Computed values

compound & symmetry & system & functional & remark & result & experimental value \\
\hline
Nb1 O8 Ti2 W1 & Pm & - & PBE & - & formation energy from the elements -2.59 eV/atom & - \\
O4 Ti1 W1 (100) surface & I-4m2 & 3.9 Å film & WC & - & surface energy per unit area 1.00 J/m^2 & - \\
Al2 C2 Cr3 Ti1 & P3m1 & niobium incorporated on the chromium sublattice (site 3 of 3), 16.7% Nb & PBE & - & mean density of states in a window of roughly ±0.4 eV centred on E_F 0.674 states/eV per atom & - \\
Pt4S3Se5 & P3m1 & I substituting for S (site 1 of 3), 1 in 9 & r2SCAN & - & mean density of states in a window of roughly ±0.4 eV centred on E_F 0.240 states/eV per atom & - \\
O7 Sc2 Si1 Ti1 & Cm & - & LDA & - & Sc2Si2O7–Sc2Ti2O7 mixing energy (C2/m endmembers as reference) 7.066 meV atom⁻¹ & - \\
monoclinic lanthanum orthotantalate & P2_1/c & molybdenum incorporated on the tantalum sublattice, 1 in 4 & PBE & doubtful & maximum local spin moment 0.424 μB & - \\
Ni2 P2 Y1 & I4/mmm & - & PBE & doubtful: it includes the strain energy of another functional's geometry & formation energy from the elements -1.02 eV/atom & - \\
Cl1 F1 Na2 & P4/mmm & - & PBE & - & Hill shear modulus 18.46 GPa; E_VRH 45.96 GPa; NaF–NaCl mixing energy (Fm-3m endmembers as reference) 120.9 meV atom⁻¹; Poisson's ratio (Voigt–Reuss–Hill average) 0.245; polycrystalline longitudinal sound velocity 4.952 km/s; v_t (polycrystal) 2.879 km/s & - \\
Hf1 S2 Ta1 Te2 & P2/m & - & PBE+D3(BJ) & - & formation energy from the elements -0.95 eV/atom & - \\
ordered Ge1.5Si1.5N4 & Cc & indium incorporated on the germanium sublattice (site 2 of 3), 1 in 6 & PBE & - & ΔE_sub 2.93 eV & - \\
L12 Fe3Ni & - & - & PBE & - & mean density of states in a window of roughly ±0.4 eV centred on E_F 1.386 states/eV per atom; spin polarisation of the electronic states near the Fermi level 14.59 %; maximum local spin moment 1.840 μB & - \\
Ag1 Cu1 Na2 O4 & Pm & under +0.5% of biaxial strain in the (100) plane (on the ordered crystal's own axes) & PBE & - & a-axis lattice constant 3.756 angstrom; cell length b 5.658 angstrom; cell parameter along the c axis 5.906 angstrom & - \\
As4 Os1 Ru1 (110) surface & P2/m & 5.3 Å film & PBE & - & surface energy per unit area 0.73 J/m^2 & - \\
Ge7 Sn5 & C2 & neutral germanium-on-tin antisite (site 2 of 3), 24-atom cell, Sn-rich & rev-vdW-DF2 & doubtful: it includes the strain energy of another functional's geometry & formation enthalpy -0.13 eV & - \\
fcc copper & - & - & r2SCAN & - & volume 11.5 Å3/atom & volume 11.81 Å³/atom (diffraction) \\
w-boron nitride & P6_3mc & neutral nitrogen monovacancy, 36-atom cell & PBEsol & doubtful & total magnetization of the cell 0.969 μB & - \\